## CuGaTeSe (I2_12_12_1, #24), substitutional platinum on the gallium site (Pt_{Ga})
r2SCAN+rVV10, against HSE06's band edges results
deepest defect energy level (above the VBM or below the CBM, whichever is closer): 0.52 eV

## KPd6Se2 (P4/mmm), (001) surface
RPBE results
*OH adsorption energy ΔE from RPBE: 0.06 eV
*OOH adsorption energy ΔE from RPBE: 3.16 eV
RPBE adsorption energy difference (OH minus OOH): -3.095 eV

## Mg2CdZn2Se5 (Imm2, #44)
r2SCAN+rVV10 results
mass density: 4.57 g cm⁻³
energy relative to the most stable decomposition products: 21 meV per atom
crystal binding energy relative to isolated atoms: 3.23 eV per atom

## CoNi2 (Immm), interstitial B
DFT-r2SCAN results
interstitial boron binding energy: -0.61 eV
lattice volume expansion due to a single boron interstitial: 8.2 Å3
M_tot(host cell + one B atom) − M_tot(host cell): -1.44 Bohr magnetons

## In4AsP3 (P-43m, #215), interstitial sulfur (S_{i})
the study of a defect in HSE06 (with r2SCAN+rVV10's lattice and size correction) results
HSE06 donor charge transition level below the conduction band minimum: 0.81 eV
HSE06 depth of the defect's deepest level from the nearer band edge: 0.33 eV

## Sr4Sb2Te (I-42d), (100) surface
DFT-r2SCAN results
remark: may be polar
specific surface energy: 0.74 J/m^2

## MgNiO2 (R-3m)
r2SCAN+U results
modulus of rigidity: 121 GPa
elastic modulus (E): 300 GPa

## SrCu4As2 (R-3m, #166), (10-17) facet
RPBE results
energy of hydrogen adsorption with the revised Perdew–Burke–Ernzerhof (RPBE) functional: -0.39 eV

## Cu2ZnGeTe3S (P1, #1)
DFT-HSE06 results
calculated direct gap E_g^dir: 0.94 eV
calculated band-gap energy (incl. SOC): 0.59 eV

## Rh7Bi4S4 (C2/m, #12)
DFT-r2SCAN results
magnetic moment per atom: 0.00 μB/atom

## β-strontium monoaluminate (P6_322, #182), (0001) facet
r2SCAN+rVV10 results
remark: about 0.4 eV more on a face of like energy; the crystal distorts in a learned potential
E_vac − E_CBM (semilocal DFT): 2.17 eV
semilocal IP: 6.17 eV

## Ti2ZnIn (P4/mmm, #123)
DFT-r2SCAN results
maximum atomic magnetic moment μ_max: 0.99 Bohr magnetons
spontaneous magnetization: 0.00 T
absolute spin polarisation at the Fermi level: 0.00 %
E(lowest non-FM order) − E(FM): -36 meV per magnetic atom

## beta-lithium metatitanate (C2/c, #15)
the study of doping limits (r2SCAN, against HSE06's band edges) results
p-type doping limit relative to the valence band maximum: 1.57 eV

## Bi2Te2O5(TeO3)2 (P2_1/c, #14)
DFT-HSE06 results
volume per atom: 16.0 A^3/atom
experimental value: volume 15.40 Å³/atom (diffraction)

## Y8NbPd7Bi8 (F-43m, #216)
DFT-r2SCAN results
maximum atomic magnetic moment μ_max: 2.02 Bohr magnetons
spontaneous magnetization: 0.00 T
absolute spin polarisation at the Fermi level: 0.00 %
E(lowest non-FM order) − E(FM): -53 meV per magnetic atom

## SrSc4Si5O17 (P2_1/m, #11)
r2SCAN+rVV10 results
magnetic moment per atom: 0.00 μB/atom

## Magnéli phase trivanadium pentoxide (P2/c, #13)
DFT-HSE06 results
maximum atomic magnetic moment μ_max: 1.53 Bohr magnetons
spontaneous magnetization: 0.43 T
E(lowest non-FM order) − E(FM): -3 meV per magnetic atom
experimental value: ordered moment 1.05 μB (for V, 1.5 K, neutron powder diffraction)

## Zn4SeS3 (P-43m, #215), (110) facet
DFT-r2SCAN results
specific surface energy: 0.51 J/m^2

## Mg3Pt3Zn2 (Immm, #71)
DFT-r2SCAN results
average formation energy E_f for a vacancy set: 1.05 eV

## Na3LiHf2S6 (C2/m), V on Hf's site
the study of a defect (r2SCAN, against HSE06's band edges) results
formation energy of the defect with the Fermi level at mid-gap, under growth conditions that favour it: 0.45 eV

## Fe3Co4Si (I4/mmm, #139), (114) facet, slab: large
RPBE results
*H2O adsorption energy ΔE from RPBE: -0.21 eV
*NH3 adsorption energy ΔE from RPBE: -0.53 eV
RPBE adsorption energy difference (H2O minus NH3): 0.323 eV

## potassium trithiotellurite (P2_1/c, #14), (010) facet
DFT-r2SCAN results
specific surface energy: 0.16 J/m^2

## copper(I) tetracyanoborate (F-43m, #216)
DFT-r2SCAN results
bulk elastic modulus: 33 GPa

## Hg4MnGa2Te8 (I-4m2, #119)
r2SCAN+rVV10 results
magnetic moment per atom: 0.00 μB/atom